According to GW (G0W0@HSE06), MgZn$_4$SSe$_4$ (I-4m2) has a calculated lowest direct band-gap energy E$_{dir}$ of 3.138 eV.
At the mBJ level, AlBiHfPt$_{2}$Zr (I$\bar{4}$, no. 82) (uniaxially strained by -2% along [001]) shows a calculated lowest direct band-gap energy E$_{dir}$ of 0.918 eV.
At the PBEsol level, Sc$_5$GaN$_6$ (C2/m) shows a calculated lowest direct band-gap energy E$_{dir}$ of 1.285 eV.
At the r2SCANh level, perfluoromethane (Cmc2$_1$) (at 2 GPa) shows a calculated lowest direct band-gap energy E$_{dir}$ of 11.79 eV.
At the HSE06 level, Ge$_6$SnTe$_8$ (R-3) (+2.25% shear strain between [11-20] and [0001]) shows a calculated lowest direct band-gap energy E$_{dir}$ of 0.499 eV.
According to HSE12s, HfZr$_2$Se$_6$ (P-31c) (+2% biaxial strain in the (0001) plane, other dimensions held) has a calculated lowest direct band-gap energy E$_{dir}$ of 1.826 eV.
At the r2SCANh+SOC level, β-germanium disulphide (P2$_1$/c) shows a calculated lowest direct band-gap energy E$_{dir}$ of 3.414 eV.
According to rev-vdW-DF2, Ga$_4$Al$_2$AsSb$_5$ (C2) (-1% biaxial strain in the (001) plane) has a calculated lowest direct band-gap energy E$_{dir}$ of 0.361 eV.
According to HSE06, Al2B4As3PSb2 (Cm) (+1.5% uniaxial strain along [010]) has a calculated lowest direct band-gap energy E$_{dir}$ of 1.146 eV, a directionally averaged hole effective mass (harmonic mean) of 0.263 mₑ, a strain energy of 2.313 meV per atom and a longitudinal stress in uniaxial tension (+) or compression (−) of 2.749 GPa.
At the r2SCAN level, Ca$_2$Ti$_2$SnO$_8$ (C2/m) (-1.5% uniaxial strain along [001]) shows a calculated lowest direct band-gap energy E$_{dir}$ of 3.588 eV.
According to evGW0@PBEsol, Li$_8$SnSiO$_8$ (Amm2) has a calculated lowest direct band-gap energy E$_{dir}$ of 6.458 eV.
At the GW (G0W0@r2SCAN) level, SnSb$_2$Te$_4$ (R-3m) (+1.5% uniaxial strain along [1-100], other dimensions held) shows a calculated lowest direct band-gap energy E$_{dir}$ of 0.443 eV.
According to HSE06, Ba$_3$GeBr$_2$ (Immm) has a calculated lowest direct band-gap energy E$_{dir}$ of 0.351 eV.
According to PBEsol+D3(BJ), MgHg$_5$Te$_6$ (P3m1) (+1% uniaxial strain along [11-20]) has a calculated lowest direct band-gap energy E$_{dir}$ of 0.227 eV.
At the GW (G0W0@r2SCAN) level, W$_3$MoO$_{12}$ (I4mm) (-1% biaxial strain in the (110) plane) shows a calculated lowest direct band-gap energy E$_{dir}$ of 1.130 eV.
According to HSE06+D3, carbon bisulfide (Cmce) (at 0.5 GPa) has a calculated lowest direct band-gap energy E$_{dir}$ of 4.023 eV, a directionally averaged hole effective mass (harmonic mean) of 1.295 mₑ and a median optical transition energy of 5.277 eV.
According to HISS+SOC, Bi2Se2Te (Pm) (remark: doubtful: the gap is so narrow that the bands may be crossed or inverted) has a calculated lowest direct band-gap energy E$_{dir}$ of 0.076 eV. Experiment gives Bi2Se2Te (alloy, R-3m) a band gap of 0.25 eV (ARPES at 10-80 K).
According to HSE06, an ultrathin sheet of GeSb$_2$Se$_4$ has a calculated lowest direct band-gap energy E$_{dir}$ of 0.646 eV.
According to mTASK, Pb5SnSe6 (P-3m1) (+1% biaxial strain in the (11-20) plane) has a calculated lowest direct band-gap energy E$_{dir}$ of 1.208 eV.
According to HSE06, PbCd4Se5 (R3m) (on the lattice of PbCd4S5) has a calculated lowest direct band-gap energy E$_{dir}$ of 1.972 eV.
At the sX-LDA level, CuBiW2O8 (P1) (at 5 GPa) shows a calculated lowest direct band-gap energy E$_{dir}$ of 2.299 eV. Experiment gives CuBiW2O8 (P1) at ambient pressure a smallest direct gap of 1.91 eV (powder, UV-visible absorption).
According to B3PW91, Rb$_2$TlCl$_5$ (I4mm) has a calculated lowest direct band-gap energy E$_{dir}$ of 3.974 eV and a median optical transition energy of 10.72 eV.
At the HSE06 level, cadmium monosulfide (R3m) shows a calculated lowest direct band-gap energy E$_{dir}$ of 2.150 eV and a directionally averaged hole effective mass (harmonic mean) of 0.398 mₑ. Experimentally, CdS (hexagonal, P63mc) has a band gap of 2.42 eV. Experimentally, CdS (wurtzite, P63mc) has a hole mass of 0.8 m_e.
According to HSE06, Ag$_5$Se$_2$Cl (C2/m) has a calculated lowest direct band-gap energy E$_{dir}$ of 2.375 eV and a directionally averaged hole effective mass (harmonic mean) of 0.825 mₑ.